Simulation summary

Compound & Space group & System & Functional & Remark & Result & observed \\
\hline
cubic NbV$_2$ & Fd$\bar{3}$m, no. 227 & - & RPA@r2SCAN & - & formation energy -0.06 eV per atom & - \\
hexagonal Mo$_2$CuC & P6$_3$/mmc, no. 194 & - & DFT-PBEsol & - & volume 12.6 Å³ per atom & - \\
orthorhombic Mg$_2$ZrO$_4$ & Imma, no. 74 & - & r2SCAN+D3(BJ) & - & lowest optical phonon at the zone centre (negative if imaginary) 95.12 cm⁻¹; mean electronic relative permittivity 3.446; long-wavelength refractive index (mean over directions) 1.856 & - \\
tetragonal LaIrGe & P4/nmm, no. 129 & - & DFT-PBEsol & without LO-TO splitting & highest zone-center phonon frequency 219 cm⁻¹ & - \\
triclinic Ba$_2$TlInBr$_5$Cl & P1, no. 1 & in the Sr$_2$TlInBr$_5$Cl lattice & DFT-r2SCAN & - & mean distance to the nearest neighbour 3.095 Å; mean distance from the Ba site to its 6 nearest neighbours 3.140 Å & - \\
monoclinic MoZn & P2$_1$/m, no. 11 & - & DFT-PBEsol & - & volume 14.4 Å³ per atom & - \\
tetragonal K$_2$RuClBr$_5$ & I4mm, no. 107 & - & DFT-HSE06 & - & formation energy -1.19 eV per atom & - \\
RhCu7 & P4/mmm & - & PET-OMAD-S (machine-learned potential) & - & volume 11.6 Å³ per atom & - \\
IrCu2Al3 & Cmmm & - & PET-OMat-S (machine-learned potential) & - & shear modulus (Hill average) 51.29 GPa; Young's modulus (Hill average) 137.9 GPa; Poisson's ratio (Hill average) 0.344; longitudinal speed of sound in a polycrystal 5.121 km/s; transverse speed of sound in a polycrystal 2.494 km/s; elastic Debye temperature 350.9 K & - \\
monoclinic ordered CsCuTe$_{0.75}$Se$_{0.25}$ & Cm, no. 8 & -1.5% axial strain in the [100] direction & DD-r2SCANH & - & theoretical band gap 3.35 eV & - \\
Ge3P4 & P-43m & - & HSEsol & - & theoretical smallest direct gap 0.774 eV & - \\
monoclinic BaPb$_2$V$_6$O$_{18}$ & C2, no. 5 & - & DFT-r2SCAN & doubtful & mean electron effective mass 3.32 electron masses & - \\
rhombohedral NbTa$_2$C$_2$ & R$\bar{3}$m, no. 166 & - & DFT-HSE06 & - & density of states within about 0.2 eV of the Fermi level 0.235 states/eV per atom; shear modulus (Hill average) 190.0 GPa; Young's modulus (Hill average) 467.9 GPa; elastic constant C11 556.7 GPa; elastic constant C12 126.6 GPa; elastic constant C13 176.6 GPa & - \\
tetragonal Fe$_2$Pd$_3$Zn & P4/mmm, no. 123 & - & DFT-HSE06 & - & net magnetic moment 1.24 μB per atom & - \\
tetragonal ordered Hf$_{0.5}$Zr$_{0.5}$TaGe & I4mm, no. 107 & uniaxial ε_[110] = +1%, ε$_⊥$ = 0 & DFT-PBEsol & without LO-TO splitting & highest zone-center phonon frequency 241 cm⁻¹ & - \\
tetragonal thorium nitride bromide (ThNBr) & P4/nmm, no. 129 & under biaxial strain of -1.5% in the (001) plane & M05 & - & theoretical smallest direct gap 5.104 eV & - \\
orthorhombic ordered Mg$_{1.5}$Cd$_{0.5}$InBi & Fmmm, no. 69 & - & SevenNet-0 (machine-learned potential) & - & volume 26.1 Å³ per atom & - \\
monoclinic calcium pyrophosphate (Ca$_2$P$_2$O$_7$) & C2/m, no. 12 & - & DFT-r2SCAN & - & volume 13.0 Å³ per atom & Ca2P2O7 (P41): volume = 12.27 Å³/atom (diffraction) \\
tetragonal TaPd$_2$Al & P4/mmm, no. 123 & - & DFT-r2SCAN & without LO-TO splitting & highest zone-center phonon frequency 300 cm⁻¹ & - \\
hexagonal Zr$_2$S & P6$_3$/mmc, no. 194 & +1.5% axial strain in the [0001] direction & DFT-PBEsol & - & lowest optical phonon at the zone centre (negative if imaginary) 75.79 cm⁻¹ & - \\
rock-salt lithium hydride & - & - & PET-OMAD-S (machine-learned potential) & - & elastic Debye temperature 1099 K & Debye temperature = 936 K (0 to 298 K, calorimetric, average over temperature range) \\
hexagonal CaAuSi & P$\bar{6}$m2, no. 187 & in the SrAuSi lattice & DFT-r2SCAN & - & resistivity from phonons at 300 K (in the basal plane) 15.14 μΩ cm; resistivity from phonons at 300 K (along c) 61.73 μΩ cm; electron-phonon coupling constant λ 0.484; electrons' mean free path at 300 K 7.394 nm & - \\
trigonal CsTiO$_6$Br & P312, no. 149 & in the CsTiO$_6$I lattice & r2SCAN+D3(BJ) & without LO-TO splitting & highest zone-center phonon frequency 662 cm⁻¹ & - \\
hexagonal HfNbCSn & P$\bar{6}$m2, no. 187 & - & DFT-PBEsol & - & density of states within about 0.2 eV of the Fermi level 0.564 states/eV per atom & - \\